Calculated properties

BiI2LaO2 (P4mm) was studied in PBEsol, where its volume equals 25.2 Å³ per atom.

Within r2SCAN+rVV10, Ta3NbW2Cu2 (Pmm2) is found to have a density of states within about 0.2 eV of the Fermi level of 0.837 states/eV per atom.

Within PBEsol, SeTe3Zr4 (I4mm) is found to have a bulk modulus of 65 GPa.

BaCl4Fr2 (I4/mmm) was studied in HISS, where its computed smallest direct gap equals 6.198 eV.

AgTiZr2 (P42/mmc) was studied in LDA, where its density of states within about 0.2 eV of the Fermi level equals 1.370 states/eV per atom.

Al3Nb2Pt (Cmmm) was studied in HSE06 (remark: without LO-TO splitting), where its highest zone-center phonon equals 344 cm⁻¹.

BCu2InSe4 (I-4) was studied in PET-OMAD-S (machine-learned potential), where its volume equals 20.2 Å³ per atom.

Within HISS, AuNaSnZn2 (I4mm) is found to have a lowest optical phonon at the zone centre (negative if imaginary) of 72.27 cm⁻¹.

AgCaIn2 (R3m) was studied in r2SCAN+SOC, where its density of states within about 0.2 eV of the Fermi level equals 0.348 states/eV per atom and its mean Fermi velocity equals 8.025 10⁵ m/s.

Al4Ir5Li (P4/mmm) was studied in LDA, where its density of states within about 0.2 eV of the Fermi level equals 0.289 states/eV per atom.

Within rVV10, AlBr2I (P-1) (at 2 gigapascals) is found to have a computed band gap of 2.77 eV.

GaInTe3 (Cmc21) was studied in MACE-MPA-0+D3(BJ) (machine-learned potential), where its highest zone-centre vibration of the computed cell equals 208.9 cm⁻¹.

Experiment gives HfO2 (P21/c) at ambient pressure a Debye temperature of 484 K (polycrystal, from elastic constants, from sonic-resonance elastic moduli). Experiment gives HfO2 (phase not stated) at ambient pressure a Poisson's ratio of 0.2. Within PBEsol, HfO2 (P42/nmc) (at 7.5 gigapascals) is found to have an elastic constant C33 of 412.0 GPa, an elastic constant C44 of 52.17 GPa, a Poisson's ratio (Hill average) of 0.320, a longitudinal speed of sound in a polycrystal of 5.834 km/s, a transverse speed of sound in a polycrystal of 3.004 km/s and an elastic Debye temperature of 458.3 K.

Within HSE06, MgZn3Se2Te2 (P3m1) (-3.6% biaxial strain in the (0001) plane, other dimensions held) is found to have a computed smallest direct gap of 1.710 eV, an energy relative to the unstrained cell of 26.94 meV/atom and a mean in-plane stress, positive in tension of -4.787 GPa.

Within r2SCAN, Al4As3In2N3 (P3m1) is found to have a formation energy of -0.42 eV per atom.

IKO6Sr2 (R-3) (under biaxial strain of +1.5% in the (11-20) plane, other dimensions fixed) was studied in LDA, where its energy relative to the unstrained cell equals 3.141 meV/atom and its mean in-plane stress, positive in tension equals 2.163 GPa.

Within HSE06, Ba2O6WZn (Fm-3m) (biaxially strained by +2.4% in the (110) plane) is found to have a computed band gap of 4.47 eV.

MnSnF6 (P-1) (on the lattice of CuSnF6) was studied in PBEsol, where its largest spin moment on one atom equals 4.277 μB.

Al2O11Ti4 (P-1) was studied in HSE06+D3(BJ), where its electron effective mass equals 2.23 electron masses.

Within r2SCAN+rVV10, Mg2PSb3Si2 (C2) is found to have a formation energy of -0.18 eV per atom.

GeRu2Zn (P4/mmm) was studied in PBEsol, where its elastic Debye temperature equals 422.6 K.

Within r2SCAN, Cd2S2SeSn (P3m1) (keeping the Pb2SnS2Se lattice) (remark: doubtful: a control may not isolate what it is meant to, or may not be quite as described; without LO-TO splitting) is found to have a highest zone-center phonon of 234 cm⁻¹.

LaS2Sc (R3m) was studied in vdW-DF3-opt1 (remark: doubtful), where its mean Fermi velocity equals 3.612 10⁵ m/s.

Within HSE06, Ge2STe (R3m) (at 6 GPa) is found to have a computed band gap of 0.39 eV.

Within r2SCAN+D3(BJ), AgBr12Ta2 (P-1) is found to have a density of states within about 0.4 eV of the Fermi level of 0.288 states/eV per atom.

Li2LaAlTe4 (P2/m) was studied in HSE06, where its computed smallest direct gap equals 0.822 eV.

AlGaN3Sc (I4mm) was studied in PBEsol (remark: doubtful), where its mean electronic relative permittivity equals 9.900 and its long-wavelength refractive index (mean over directions) equals 3.146.

Within vdW-DF2, GeReRhRu (F-43m) is found to have a formation energy of 0.42 eV per atom.

CNb2Zr (Cmmm) was studied in PET-OMat-S (machine-learned potential) (remark: doubtful: the cell is unstable against strain in DFT), where its bulk modulus equals 166 GPa.

H6IrY (R-3m) was studied in HSE06, where its computed band gap equals 2.85 eV.

Within LDA, STa3 (Pm-3n) is found to have a volume of 15.6 Å³ per atom.

InPd5 (P-6m2) (keeping the Ag5In lattice) was studied in PBEsol, where its resistivity from phonons at 300 K (in the basal plane) equals 36.93 μΩ cm, its resistivity from phonons at 300 K (along c) equals 62.51 μΩ cm, its electron-phonon coupling constant λ equals 0.601 and its electrons' mean free path at 300 K equals 3.727 nm.